First-principles data

1. BiCuS2 in Cmc21: r2SCAN meta-GGA net magnetic moment μ 0.00 μ_B/atom
2. tetragonal Cr2SiO6 in P4_2/mnm: DFT (PBE) density 4.65 g/cm³, decomposition energy (negative if stable) 100 meV per atom, cohesive energy of the solid 5.60 eV/atom, DOS(EF) 0.20 per eV per atom
3. orthorhombic FrCuNpTe3 in Cmmm: r2SCAN+rVV10 V/N 35.8 Å^3/atom
4. hexagonal silver bismuth ditelluride in P6_3mc: r2SCAN+rVV10 net magnetic moment μ 0.00 μ_B/atom
5. rhombohedral Cs2LiScCl6 in R-3m: r2SCAN+rVV10 net magnetic moment μ 0.00 μ_B/atom
6. tetragonal LuAsTe in P4/nmm: r2SCAN meta-GGA formation enthalpy -1.18 eV/atom
7. orthorhombic iron diantimonide in Pnnm: r2SCAN meta-GGA formation enthalpy 0.07 eV/atom [measured: formation enthalpy -15.1 kJ/mol (298 K)]
8. ilmenite sodium metabismuthate: DFT (PBE) V/N 15.1 Å^3/atom [measured: volume 14.30 Å³/atom (diffraction)]
9. orthorhombic LuB2C in Pbam: DFT (PBE) density 8.53 g/cm³, decomposition energy (negative if stable) -18 meV per atom, cohesive energy of the solid 6.67 eV/atom, DOS(EF) 0.20 per eV per atom
10. monoclinic ordered Hf0.5Zr0.5S3 in Pm: r2SCAN+D3 density 4.66 g/cm³, decomposition energy (negative if stable) 0 meV per atom
11. R-diniobium pentoxide in C2/m: r2SCAN meta-GGA formation enthalpy -2.88 eV/atom [measured: Nb2O5 (phase not stated): formation enthalpy -1940 kJ/mol, or -2.872 eV/atom]
12. rhombohedral LiNi3Si in R3m: DFT-LDA formation enthalpy -0.45 eV/atom
13. trigonal Ba3Y2WO9 in P-3m1: r2SCAN meta-GGA calculated smallest direct gap 3.01 eV
14. bcc zirconium: r2SCAN meta-GGA net magnetic moment μ 0.00 μ_B/atom
15. hexagonal CsRb2As in P6_3mc: r2SCAN+rVV10 V/N 43.3 Å^3/atom
16. Mg(N3)2 in Fd-3m: r2SCAN meta-GGA formation enthalpy 0.09 eV/atom